Formula	Symmetry	Case	Functional	Remark	Result	measured
Ba₃Ag₂Sn₂ (010)	C2/m	film thickness 12.4 Å	PBEsol	-	electronic density of states near the Fermi level (within about 0.2 eV) 0.603 states/eV per atom	-
Ti₃Sn	-	(110)-oriented film, thickness ≈ 10 Å	HISS	-	computed E_g 0.0 eV	-
RuIrO₄ (010)	Cmmm	film thickness 12.6 Å	r2SCAN	-	computed E_g 0.0 eV	-
FeVO₄-IV	-	-	PBEsol+DMFT	not the ground state	largest persistent d-electron local moment in the paramagnet 4.598 Bohr magnetons; max. instantaneous d moment 4.641 Bohr magnetons	-
TaNi₅	Cmmm	-	PBEsol	-	Debye temperature (elastic) 439.3 K	-
Ti2RuNiGe2	Pmn21	-	PBEsol	-	electronic density of states near the Fermi level (within about 0.4 eV) 0.682 states/eV per atom	-
TlCdSbBr₆ (112̄0)	P312	film thickness 3.6 Å	HSE06	-	average nearest-neighbor distance ⟨d_NN⟩ 2.651 Å; film thickness measured between the outermost atomic centers 3.444 Å; minimum interatomic distance 2.568 Å	-
Au₁₃Cu₂	P1̄	indium incorporated on the gold sublattice (In_Au) (site 6 of 7), 1/26 substitution	r2SCAN	-	electronic density of states near the Fermi level (within about 0.4 eV) 0.263 states/eV per atom	-
orthorhombic SrSnO₃	Pnma	bismuth incorporated on the strontium sublattice (Bi_Sr), 1/8 substitution	HSE06	-	computed maximum gap around the Fermi energy 3.092 eV; computed electronic gap between occupied and empty levels 0.000 eV	undoped SrSnO3 (Pnma): optical gap 4.1 eV (roughly, an indirect gap, at an unstated temperature)
ZrNi₂Al₅	I4/mmm	hafnium incorporated on the zirconium sublattice (Hf_Zr), 1/5 substitution	optB86b-vdW	-	electronic density of states near the Fermi level (within about 0.4 eV) 0.312 states/eV per atom	-
In8N5P3	Pm	neutral In vacancy (site 2 of 8), 32-atom cell	HSE06	doubtful: a label or description may not fit the structure that was computed	electronic density of states near the Fermi level (within about 0.4 eV) 0.095 states/eV per atom	-
RbKCdO₂	I4mm	-	PBEsol	-	effective mass of electrons 0.67 m_0	-